Calculated properties

- BaNa3P3Sr2 in No. 38: DFT-PBE volume 26.8 Å³/atom
- Yb4SO3 in Pm-3m: revTPSS volume 15.6 Å³/atom
- Ge2S3Se3Sn4 in No. 10: DFT-PBEsol volume 23.3 Å³/atom
- AlN6Sc5 in No. 12: DFT-PBE volume 11.0 Å³/atom
- Au5Eu in No. 191: MACE-MPA-0 (machine-learned potential) volume 21.8 Å³/atom; vs experiment: volume 20.53 Å³/atom (diffraction)
- GaIn3SSe3 in No. 6: PBE+D3(BJ) volume 27.3 Å³/atom
- Ge2Si in Pmn21: DFT (LDA) volume 21.4 Å³/atom
- pyrite-type tin dioxide: DFT (LDA) volume 10.8 Å³/atom; vs experiment: SnO2 (P42/mnm): volume 11.92 Å³/atom (diffraction)